Computed values

1. UNi6Ge6 [P6/mmm]: SevenNet-l3i5 (machine-learned potential) volume 14.1 Å³ per atom
2. In2SeS [P2/m]: PET-MAD-S 1.6 (machine-learned potential) (remark: doubtful: it relaxed to a cell whose proportions differ from the given one's by over 8%) bulk modulus 30 GPa
3. HfCaNa2Te4 [P2/m], +1% equibiaxial strain in (010): DFT (PBEsol) energy relative to the unstrained cell 1.134 meV/atom, mean in-plane stress, positive in tension 0.603 GPa
4. Re3Fe7Ni2Pd2 [P4mm], on the lattice of Mn3Fe7Ni2Pd2: HSE06 hybrid DFT density of states within about 0.4 eV of the Fermi level 0.514 states/eV per atom, spin polarisation near the Fermi level -42.22 %, largest spin moment on one atom 3.224 μB
5. C12H12S4 [P21/c]: rVV10 lowest optical phonon at the zone centre (negative if imaginary) 17.50 cm⁻¹
6. SrFe2O4 [Imma]: HSE06 hybrid DFT bulk modulus 145 GPa
7. AlLaSe3 [Pm-3m]: DFT-LDA density of states within about 0.2 eV of the Fermi level 0.200 states/eV per atom
8. Cu2AgO4 [Imma], -1.5% equibiaxial strain in (010): PBEsol+DMFT largest lasting moment of a d shell in the paramagnet 0.268 μB, largest instantaneous moment of a d shell 0.849 μB, mass enhancement of the quasiparticles 1.762
9. Sr2TiPbO6 [R-3]: DFT (PBEsol) density 6.640 g/cm³, mean distance to the nearest neighbour 2.083 Å, lattice constant a 5.748 Å, lattice constant c 13.80 Å, mean distance from the Ti site to its 6 nearest neighbours 1.956 Å
10. GeP2 (germanium diphosphide) [Pa-3]: SevenNet-0 (machine-learned potential) shear modulus (Hill average) 28.48 GPa, Young's modulus (Hill average) 75.83 GPa, elastic constant C11 110.0 GPa, elastic constant C12 57.40 GPa, elastic constant C44 30.04 GPa, Poisson's ratio (Hill average) 0.331
11. cubic Pb2ScNbO6 [Fm-3m]: DFT-LDA theoretical band gap 2.51 eV; vs experiment: Pb2ScNbO6 (alloy, Pm-3m): band gap 3.2 eV (optical absorption edge)
12. Cd2Rh3Ba [P6/mmm]: AM05 density of states within about 0.2 eV of the Fermi level 1.271 states/eV per atom
13. SnNiFe2 [P4/mmm]: DFT (PBEsol) volume 13.0 Å³ per atom
14. CoGaF6 [R-3], under 10 GPa: PET-OMat-S (machine-learned potential) volume 10.0 Å³ per atom
15. Ni2In-type barium fluoride, under 8 GPa: DFT-LDA electron effective mass 0.51 electron masses
16. WSSe [P3m1], P3m1 site ordering, fraction of unlike pairs = 33%: PET-MAD-S 1.6+D3(BJ) (machine-learned potential) volume 19.1 Å³ per atom
17. C3Si7 [Cm], +1.6% equibiaxial strain in (001): r2SCAN meta-GGA longest distance from C to its first shell of neighbours 2.034 Å, strain normal to the (001) plane -0.860 %
18. V6GeSn [Pm-3], under 6 GPa: r2SCAN meta-GGA lattice constant a 4.794 Å, density 7.490 g/cm³, mean distance to the nearest neighbour 2.388 Å, mean distance from the Sn site to its 12 nearest neighbours 2.704 Å
19. wolframite indium tantalate: HSE06@PBE theoretical smallest direct gap 5.625 eV
20. SeO2 (selenium dioxide) [P42/mnm]: rev-vdW-DF2 density 5.113 g/cm³, mean distance to the nearest neighbour 2.040 Å, lattice constant a 4.773 Å, lattice constant c 3.164 Å, shortest distance from Se to another atom 2.040 Å; vs experiment: SeO2 (downeyite, P42/mbc): density 4.161 g/cm³ (X-ray)
21. NbSeS [P3m1]: rev-vdW-DF2 volume 20.2 Å³ per atom
22. Cs2MnF4 [I4/mmm]: LDA+U largest spin moment on one atom 4.665 μB
23. FeNb8 [Fmmm], under 4 GPa: HSE06 hybrid DFT volume 16.6 Å³ per atom
24. Sn6S2OTe3 [C2/m]: DFT (PBEsol) formation energy -0.39 eV per atom
25. Pd2Pt2Ba2As3 [I-4m2]: DFT (PBEsol) density of states within about 0.2 eV of the Fermi level 0.441 states/eV per atom, shear modulus (Hill average) 37.78 GPa, Young's modulus (Hill average) 100.7 GPa, elastic constant C11 144.7 GPa, elastic constant C12 72.68 GPa, elastic constant C13 76.35 GPa
26. Cu3PbS2Se2 [Fmm2]: DFT-LDA (remark: doubtful: it includes the strain energy of another functional's geometry) formation energy -0.28 eV per atom
27. TeSe [P1]: AM05 bulk modulus 24 GPa
28. Sn2InAuNi8 [P3m1], under 8 GPa: HSE06 hybrid DFT density of states within about 0.4 eV of the Fermi level 0.413 states/eV per atom
29. Al6Se5S [P3m1], -3% equibiaxial strain in (0001): DD-PBE0 theoretical band gap 2.38 eV
30. FeTi2 [I4/mmm], under biaxial strain of +1.5% in the (110) plane, other dimensions fixed: SCAN+rVV10 theoretical band gap 0.00 eV
31. MgNaSbCl6 [P312]: DD-RSH-CAM theoretical band gap 5.22 eV
32. Al4CoU [P-62m], +1% [0001] uniaxial strain: MACE-MPA-0 (machine-learned potential) energy relative to the unstrained cell 0.733 meV/atom, uniaxial stress, positive in tension 1.440 GPa